Calculated properties

1. Ba2V3O9H (P21/m, no. 11): r²SCAN+U V/N 13.7 A^3/atom; vs experimental value: volume = 13.62 Å³/atom (293 K, diffraction)
2. SnMg3Rb2As4 (Cm, no. 8): r²SCAN+rVV10 V/N 28.2 A^3/atom
3. strontium hexagallate (P63mc, no. 186): r2SCAN V/N 10.4 A^3/atom
4. AuRh2Sc3 (P4/mmm, no. 123): r2SCAN V/N 17.5 A^3/atom
5. Sn3PdBa2 (Fmmm, no. 69): r2SCAN V/N 33.2 A^3/atom
6. Cu3Pt3Te8 (R-3m): r²SCAN+rVV10 V/N 24.4 A^3/atom
7. HgC4N2H4Br2 (C2/m): r²SCAN+rVV10 V/N 14.1 A^3/atom; vs experimental value: volume = 14.24 Å³/atom (100 K, diffraction)
8. Ca3PdCu (P21/m): r2SCAN V/N 25.9 A^3/atom
9. CeH2I3 (P-1, no. 2): r²SCAN+rVV10 V/N 36.5 A^3/atom
10. CuAg2F4 (C2/m, no. 12): r2SCAN V/N 12.9 A^3/atom
11. Ba3Pd2 (R-3c): r2SCAN V/N 40.1 A^3/atom
12. Nb4Ge2CN (P-3m1): r2SCAN V/N 14.2 A^3/atom
13. CrIn2CdCl6 (I4/m, no. 87): r²SCAN+U+rVV10 V/N 25.4 A^3/atom
14. RuRb6F12 (R-3, no. 148): r2SCAN V/N 24.3 A^3/atom
15. C9H10O4 (P-1, no. 2): r²SCAN+rVV10 V/N 8.5 A^3/atom; vs experimental value: volume = 8.94 Å³/atom (100 K, diffraction)
16. Au2Pt5La5 (C2/m, no. 12): r2SCAN V/N 24.6 A^3/atom
17. ScZnRbF6 (Imma, no. 74): r2SCAN V/N 16.6 A^3/atom
18. PtNiSe4 (P2/m, no. 10): r²SCAN+rVV10 V/N 19.5 A^3/atom
19. Zn11FeHf (C2/m, no. 12): r2SCAN V/N 14.3 A^3/atom
20. Bi2Pd6Ca (P-3m1, no. 164): r2SCAN V/N 18.9 A^3/atom
21. VSbP2O8 (P21/m, no. 11): r²SCAN+U V/N 13.0 A^3/atom
22. In3Sc9O2 (P-3m1, no. 164): r2SCAN V/N 19.1 A^3/atom
23. C19H12F5NO2S (P-1, no. 2): r²SCAN+rVV10 V/N 10.1 A^3/atom
24. CoTi2B2 (Cmmm, no. 65): r2SCAN V/N 10.5 A^3/atom